DFT results

wurtzstannite Cu2ZnSiSe4, under 1.5 GPa pressure by DFT-PBEsol -> theoretical band gap 0.57 eV [experimental value: Cu2ZnSiSe4 (Pmn21): band gap 2.35 eV (roughly, a direct gap, at room temperature, by electrolyte electroreflectance, on a single crystal)]
ZrAgGe (I4/mmm) by DFT-PBEsol -> theoretical band gap 0.00 eV
GaAlPAs (P3m1, trigonal), (0001) in-plane biaxial strain of +3%, no out-of-plane cell relaxation by QSGW -> theoretical band gap 2.05 eV
AgSbS16F6 (C2/c), at 1.5 GPa by DFT (LDA) -> theoretical band gap 1.85 eV